Computed values

With LAK on r2SCAN geometries, we obtain for cubic In2O3 (Ia-3) doped with 1.9×10²¹ cm⁻³ Sn (6.25% of the In sites) (neutral dopant in a periodic supercell, site coordinated by 6 O, undoped r2SCAN lattice parameters, site symmetry -3, without SOC) (remark: not checked against measurements; another form is close in energy, and other methods may prefer it) a Fermi energy measured from the bottom of the conduction band for rigid filling of the undoped host bands with as many electrons of 1.654 eV and a DOS at the Fermi level in the rigid-band approximation (undoped host, same electron density) of 2.4e+21 per eV per cm³.

With r2SCAN+rVV10, we obtain for the band of the Si-H stretch of SiH3 bonded to C (mixed with the Si-H stretch of SiH bonded to three C; the lower in wavenumber of 2 such; 2 modes per cell) at the reacting site after the step SiH4(g) → SiH3* + H* (at two bonded surface atoms (bare Si and bare C)) on otherwise H-covered 4H-SiC(11-20) (1.1 nm² cell) (remark: the product may have lower forms) an intensity-weighted ⟨ν̃_harm⟩ of 2190 cm⁻¹, a ν_anh (Morse estimate) of 2112 cm⁻¹ and a harmonic band position after H → D exchange of 1576 cm⁻¹.

Calculations on the Mo-P complex formed by replacing two Cu atoms with one Mo and one P in Cu (copper) [Fm-3m] (supercell size: 108 sites) with r2SCAN meta-GGA yield a Mo–P interatomic distance (most energetically favourable geometry identified) of 2.43 Å.

Calculations on a free-standing [100] nanowire (d = 0.8 nm) of Mo2N (dimolybdenum nitride) [I4_1/amd] (modeled as a periodic Mo12N6 cell of 18 atoms) with r2SCAN meta-GGA (remark: partly reconstructed from the ideal cut) yield an average bond length change upon relaxation from the ideal cut of 4.2 % and a max. NW cross-sectional width (nucleus to nucleus) of 7.7 Å.

With DFT-LDA, we obtain for Ruddlesden-Popper Ba2TiO4 (stress-free, space group I4/mmm, the ideal Ruddlesden-Popper cell's axes a ≤ b) (remark: not checked against measurements; functionals give different space groups) an avg. ∠M–X–M (X = anion linking MX₆ octahedra) of 180.0 °.

With r2SCAN ΔSCF on r2SCAN+rVV10 geometries, we obtain for an O atom (bonded to H and C, and to Hf of the surface; donating an H bond to O) of intact adsorbed iPrOH on hydroxylated (-111) surface of monoclinic HfO2 with 2.3 terminal and 2.3 bridging OH groups per nm² (coverage 0.76 × 10¹⁴ cm⁻²) (remark: its lab check passed, but had no case like this) an O 1s binding energy (referenced to the vacuum level of the adsorbate-free surface, calibrated to one measured line) of 537.62 eV, a ΔEB(O 1s) relative to the substrate line of 2.42 eV, an initial-state contribution to the substrate-referenced oxygen 1s binding-energy shift of 1.13 eV and a final-state (screening) contribution to the O 1s binding energy shift from the substrate line of 1.29 eV.

Calculations on the reaction Ru(dmbd)* → Ru(CH3C(CH2)C(CH2)CH2)* + H* on Ru/Si-terminated CsCl-type RuSi(110) (dmbd: 2,3-dimethylbutadiene) with RPBE//rev-vdW-DF2 (remark: the barrier may be too low, as DFT didn't follow the whole path) yield an ETS − EIS, with the adsorbed reactant as initial state of 1.05 eV.

With HSE06 hybrid DFT, we obtain for Zr-site Cu in free-standing 1T-ZrS2 single layer (remark: such sites, shapes and spins missed their lab check) a total magnetic moment (spin only) in charge state +2 of 1 Bohr magnetons, a shortest Cu–S interatomic distance at charge +2 of 2.20 Å, a Bader charge of Cu for the defect in charge state +2 of 0.63 e, a total magnetic moment (spin only) in charge state +1 of 0.0 Bohr magnetons, a shortest Cu–S interatomic distance at charge +1 of 2.28 Å and a Bader charge of Cu for the defect in charge state +1 of 0.42 e.

With DD-RSH-CAM, we obtain for Ga on W's site in WO3 [P21/c] (remark: this charge state isn't settled) a distance between Ga and its nearest neighbor O in the -3 charge state of 1.88 Å and an off-center displacement of Ga (charge state -3) of 0.08 Å.

With r2SCAN+rVV10, we obtain for wurtzite AlN alloyed with In at 33.3% of the cation sites (film orientation (0001), 0% biaxial strain, single quasi-random Al32In16N48 supercell, mono-domain) (remark: not checked against measurements) a 33 component of the piezoelectric stress tensor e of 1.31 C/m2, a 31 component of the piezoelectric stress tensor e of -0.60 C/m2, a 15 component of the piezoelectric stress tensor e of -0.39 C/m2 and an e31,eff of a substrate-clamped thin film of -1.01 C/m2.

With r2SCAN-D4/SMD//B3LYP-D4 with 12 explicit outer waters, we obtain for the aqueous half-reaction [MoOF3(H2O)2] + H⁺ + e⁻ ⇌ [MoF3(OH)(H2O)2] (remark: the method's mean absolute error on like measurements is 0.30 V) a standard reduction potential vs. SHE of -0.58 V.

With r2SCAN meta-GGA, we obtain for an interstitial K atom in porous organosilicate glass (SiCOH) with two methyls per three Si atoms (0 charge state, average over supercells) (remark: the glass is a bond-switching model; charge or spin leaves the guest in some cells) a Q_Bader(K) at the initial minimum of the migration path of 0.42 e, a total spin magnetic moment at the initial NEB endpoint of 1 Bohr magnetons, a first-neighbor distance of K at the starting point of the migration path of 2.83 Å and a strain energy of the glass in the initial state of migration of 0.12 eV.

With HSE06 ΔSCF on r2SCAN geometries, we obtain for the Ca(i) defect in Si (silicon) (charge +2, atom: Si with 4 Si at 2.31 to 2.50 Å and 1 Ca at 2.58 Å, 2.6 Å from the defect) (remark: such values missed their lab check; one k-point can split like atoms by about 0.3 eV; the frozen core may make Si's shifts 10 to 20% too large) a Si 2p core-electron binding energy shift (ΔCEBE) relative to the pristine lattice of 1.01 eV.

Calculations on the gas-phase reaction RuHI2 → RuI + HI with r2SCAN-D4//PBE0-D3(BJ) (remark: not checked against measurements; the saddle lies below the separated products) yield a ΔH^‡(298 K), single step of 157.7 kJ/mol.

With harmonic transition-state theory on RPBE//rev-vdW-DF2, we obtain for AlH(CH3)2Cl* dissociation to AlH(CH3)Cl* + CH3* on RuAl(100)-Al (remark: a lower path, on which other bonds change too, may exist) a log10 of the forward rate constant in s⁻¹ at 200 °C of 2.3, a log10 of the forward rate constant in s⁻¹ at 300 °C of 4.5, a log10 of the forward rate constant in s⁻¹ at 400 °C of 6.0 and a log10(k_rev/s⁻¹) at 300 °C, per site at unit coverages of 1.2.

With DFT-LDA, we obtain for 1L CuInP2S6 (CuInP2S6 structure type) (coherent single-domain switching under -1% biaxial strain, lattice vectors fixed) (remark: not checked against measurements) a switching barrier of 185.82 meV per 10-atom cell.

Calculations on the reaction TiCl3* → TiCl2* + Cl* (further dissociation; following TiCl4 → TiCl3* + Cl*; the grafted Ti is bonded to three Rh of the surface) on clean (111) surface of Rh (surface cell area 0.99 nm²) with rev-vdW-DF2//r2SCAN+rVV10 (remark: not checked against measurements; its electronic state is in doubt; r2SCAN+rVV10's magnetism here may be an artefact) yield an activation energy of 0.15 eV and a backward reaction barrier of 0.01 eV.

With transition-state theory on optB88-vdW//r2SCAN+rVV10, we obtain for MoOCl4 adsorbed on Pt(111) (clean surface) (1.07 nm² surface unit cell) (remark: not checked against measurements; its electronic state is in doubt) an Arrhenius activation energy of molecular desorption at 250 °C of 1.71 eV, a common logarithm of k_des in s⁻¹ for the molecularly adsorbed species leaving intact at 150 °C of -3.2, a common logarithm of k_des in s⁻¹ for the molecularly adsorbed species leaving intact at 250 °C of 0.7, a common logarithm of k_des in s⁻¹ for the molecularly adsorbed species leaving intact at 350 °C of 3.3 and a common logarithm of k_des in s⁻¹ for the molecularly adsorbed species leaving intact at 450 °C of 5.2.

Calculations on the Zn(Zr) defect in monoclinic zirconia (net charge -2 e) with r2SCAN meta-GGA yield a 3-atom average of the Zr net atomic charge (Bader) at 3.4 Å from the defect center of 2.65 e, a 2-atom average of the Zr net atomic charge (Bader) at 3.5 Å from the defect center of 2.67 e, a Q_Zr (Bader, single atom at r = 3.6 Å from the defect centre) of 2.65 e, a Q_O (Bader, single atom at r = 3.6 Å from the defect centre) of -1.30 e and a Q_Zr (Bader, single atom at r = 3.8 Å from the defect centre) of 2.64 e.

Calculations on an O atom (bonded to 4 In; 3.69 Å from the defect) at interstitial H (charge -1; as H on metal; nearest metals In at 1.9 Å, In at 1.9 Å, In at 2.7 Å, In at 2.7 Å and In at 3.4 Å) in amorphous In2O3 with r2SCAN meta-GGA (remark: such values missed their lab check; a learned potential made the glass; usually not the lowest form at this charge; includes a lasting rearrangement of the glass) yield a C_Q(¹⁷O) of 2.97 MHz and an asymmetry parameter η of the electric field gradient tensor of 0.78.

With r2SCAN+rVV10, we obtain for Nb single atom on pristine GaSe monolayer, free-standing (remark: not checked against measurements; the top is a crossing of two electronic states; a trap on the path costs more to leave; the highest hop lies on one face, not in the crossing) a permeation barrier across the sheet, referenced to the landing site of 0.05 eV.

Calculations on the reaction OH(surface) + HCl(g) → Cl(surface) + H2O(g) on rearranged form of hydroxylated hexagonal La2O3(0001), with OH, after replacing 10.0 OH per nm² by Cl (1.20 nm² cell) with RPBE//r2SCAN+rVV10 (remark: not checked against measurements; a rebuilt layer, which a real surface needn't reach) yield a mean reaction energy between zero coverage and this coverage of -0.80 eV and a coverage-averaged reaction energy, 7.5 nm⁻² → this coverage of -1.31 eV.

With r2SCAN meta-GGA, we obtain for a Ga atom (bonded to 5 O; 2.60 Å from the defect) at an O vacancy (charge +2; the missing O was bonded to 1 In, 1 Ga and 1 Zn; nearest metals Zn at 1.7 Å, Ga at 2.0 Å, In at 2.3 Å, Ga at 2.6 Å and Ga at 2.8 Å) in amorphous In-Ga-Zn oxide (In:Ga:Zn = 1:3:2) (remark: not checked against measurements; a learned potential made the glass; without the cell's charged background, about 0.2 eV higher per unit of positive charge; with the core hole its sign may differ) an initial-state ΔBE(Ga 1s) vs. the Ga mean in the defect-free film of 0.09 eV and a Ga 1s binding energy shift without final-state effects, relative to the same atom in the absence of the defect of 0.06 eV.

With r2SCAN meta-GGA, we obtain for the Cl–vacancy complex in W (tungsten) [Im-3m] (Cl at a site neighboring 9 W) a shortest chlorine-tungsten distance of 2.48 Å and an off-center displacement of Cl from the vacancy at the nearest ideal W site of 0.55 Å.

Calculations on the aqueous half-reaction [Cu(NH2OH)(H2O)5]²⁺ + e⁻ ⇌ [Cu(NH2OH)(H2O)3]⁺ + 2 H2O (ligand, in any protonation state: hydroxylamine) with r2SCAN-D4/SMD//B3LYP-D4 with 12 explicit outer waters (remark: the method's mean absolute error on like measurements is 0.30 V) yield a standard reduction potential vs. SHE of 0.11 V.

Calculations on an O atom (bonded to 1 In, 1 Ga and 2 Zn; 3.99 Å from the defect) at an O vacancy holding one H (charge -1; as H on metal; the missing O was bonded to 2 In and 1 Zn; nearest metals In at 2.0 Å, In at 2.1 Å, Zn at 2.4 Å, Ga at 2.8 Å and Ga at 2.9 Å) in glassy InGaZnO4 with HSE06 on r2SCAN geometries (remark: such values missed their lab check; a learned potential made the glass; metals trap two of the electrons, and in HSE06 such forms are almost never as stable as charge +1) yield a C_Q(¹⁷O) of -1.21 MHz.

With ωB97X-D3(BJ), we obtain for gaseous Ru(PF3)2⁺ (doublet, cation of: bis(trifluorophosphine)ruthenium) a net atomic charge of ruthenium in the Hirshfeld scheme of 0.48 e, a Hirshfeld charge on each trifluorophosphine ligand of 0.26 e, a Hirshfeld spin density on Ru of 0.98 and a Hirshfeld spin population on each trifluorophosphine ligand of 0.01.

With HSE06 on r2SCAN geometries, we obtain for an H atom (neighbours Ga at 1.78 Å (which has 4 O); nearest O at 1.94 and 2.50 Å) at interstitial H (charge 0; as H on metal; nearest metals Ga at 1.8 Å, Zn at 2.6 Å, Zn at 2.7 Å, Ga at 2.7 Å and In at 3.1 Å) in non-crystalline In–Ga–Zn oxide with [In]:[Ga]:[Zn] = 5:1:6 (remark: a learned potential made the glass; this form is never the stable one in HSE06) an isotropic hyperfine coupling a_iso(¹H) of 890 MHz, a ¹H HFCC (smallest-magnitude principal component) of 883 MHz, a middle eigenvalue of the ¹H hyperfine matrix (ordered by magnitude) of 890 MHz and a largest-magnitude principal value of the ¹H hyperfine tensor of 898 MHz.

Calculations on the dissociation of Al(CH3CH(CH2)CH3)2Cl* into Al(CH3CH(CH2)CH3)2* and Cl* on Al/Ir-terminated IrAl(110) with harmonic transition-state theory on r2SCAN+rVV10//rev-vdW-DF2 (remark: the same calculation in rev-vdW-DF2 missed its lab check on barriers; the saddle has no imaginary mode on a rigid slab; the saddle is mainly another motion than the bond's breaking) yield a log10(k_rev/s⁻¹) at 300 °C, per site at unit coverages of 12.1 and a log10 of the probability of reaction per surface impingement from the gas at 300 °C of 0.0.

With r2SCAN on PBEsol geometries, we obtain for V_Al at a 60° dislocation with Burgers vector 1/2⟨110⟩ in Al (aluminum) [Fm-3m] (b = 1/2⟨110⟩, ξ ∥ ⟨110⟩, (111) glide plane, defect repeated periodically every 8.5 Å along the line) (remark: this method missed its lab check) a binding energy to the dislocation (positive = attractive) of 0.21 eV.

With optB88-vdW//rev-vdW-DF2, we obtain for NiO (nickel oxide) [R-3m] (remark: open d shells are described poorly without a U; only collinear orders in a small cell were searched) a net magnetic moment per f.u. of 0.00 Bohr magnetons and a max. atomic moment of 1.33 Bohr magnetons. Measurements on it find an ordered moment of 1.94 μB (for Ni, 2 K, neutron powder diffraction).

Calculations on an O atom (neighbours Ga at 1.87 Å (which has 5 O), In at 2.09 Å (6 O), In at 2.19 Å (5 O)) in non-crystalline In–Ga–Zn oxide with [In]:[Ga]:[Zn] = 10:1:1 (non-defective cell, melt-quench realization 3, spectrum broadened by 1 eV, photon energies calibrated using the experimental ZnO peak) with r2SCAN with half a core hole (remark: such values missed their lab check; a learned potential made the glass) yield an O K-edge absorption onset at a cross section of 0.25 Mb of 531.49 eV, an E_centroid (O K-edge XAS, 528–548 eV) of 538.69 eV, an O K-edge NEXAFS peak position (1st of 3) of 533.4 eV, a position of the 2nd of 3 oxygen K-edge absorption peaks of 535.3 eV and an O K-edge XANES peak position (peak 3 of 3) of 539.2 eV.